DFT results

When zinc blende gallium nitride is calculated with GW (G0W0@PBE), the calculated E_g^dir is 2.623 eV. Experimentally, it has a band gap of 3.28 eV.
We ran HSE06@PBE on ordered Sn1.5Ge1.5N4 in No. 5 and found that its calculated E_g is 1.8 eV.